GGA-PBEsol predicts that hcp Ru (P63/mmc) (+1.5% biaxial strain in the (10-10) plane, other dimensions held) has a density of states within about 0.2 eV of the Fermi energy of 0.833 states/eV per atom, an average Fermi velocity of 6.336 10⁵ m/s, an E(ε) − E(0) of 15.03 meV per atom and a mean in-plane normal stress in the tension-positive convention of 11.88 GPa.
GGA-PBE predicts that SrPbHfTiO$_{6}$ (Pmm2) (-3.6% strain along the [100] axis, no transverse cell relaxation) has a hole effective mass m$_{h}$* harmonically averaged over directions of 0.490 m_0.
HSE predicts that MnLi$_{2}$Sn (Fm$\bar{3}$m) has a net spin moment of 1.23 μ_B/atom.
rev-vdW-DF2 gives SiC (P3m1) (at 2 GPa) a volume per atom of 10.8 Å^3/atom. Experimentally, SiC (R3m) at ambient pressure has a volume of 10.35 Å³/atom (diffraction).
GGA-PBE predicts that half-Heusler ScAuSn (F$\bar{4}$3m) (remark: doubtful: the gap is so narrow that the bands may be crossed or inverted) has a computed lowest direct band-gap energy E$_{dir}$ of 1.256 eV.
GLLB-SC gives delafossite CuInO2 (R-3m) a CBM effective mass of 0.43 m_0.
GGA-PBEsol gives InCuNiSn (Pmm2) (cell parameters taken from AgCuNiSn) a computed bandgap of 0.00 eV.
GGA-PBEsol gives Ca$_{2}$Mg$_{2}$OF$_{6}$ (Pmmn) (+2% biaxial strain parallel to (001)) a volume per atom of 12.7 Å^3/atom.
GGA-PBE predicts that ordered ZnS$_{0.5}$Se$_{0.5}$ (P$\bar{4}$m2) (+1% biaxial strain parallel to (001)) has a lowest zone-center optical phonon frequency (negative if imaginary) of 82.46 cm^-1, a one-third of the trace of the high-frequency dielectric tensor of 6.634 and a directionally averaged long-wavelength refractive index of 2.576.
GGA-PBEsol gives niobia (P2/m) an E$_{form}$ of -2.69 eV/atom. As measured, it has a formation enthalpy of -1899.5 kJ/mol, or -2.8125 eV/atom (α, 298 K).
DFT-LDA gives NiPdGe (P4/nmm) (remark: doubtful: it includes the strain energy of another functional's geometry) an E$_{form}$ of -0.51 eV/atom.
GGA-PBEsol gives TaMoCN (Cm) an E$_{form}$ of -0.73 eV/atom.
rVV10 predicts that Ge$_{2}$Ga$_{2}$Te$_{5}$ (P$\bar{3}$m1) has a volume per atom of 28.5 Å^3/atom.
r²SCAN gives HfTiIr2Si4 (Pm) (at 3 GPa) a density of states within about 0.2 eV of the Fermi energy of 0.489 states/eV per atom.
PET-MAD-S 1.6 (machine-learned potential) predicts that Al$_{3}$Te$_{4}$ (Fd$\bar{3}$m) (remark: without LO-TO splitting) has a maximum zone-center phonon frequency (no LO-TO splitting) of 310 cm^-1.
TPSS gives AgInSn$_{2}$ (P$\bar{6}$m2) (uniaxial strain ε = -3% along [11$\bar{2}$0]) a tension-positive uniaxial stress of -0.098 GPa.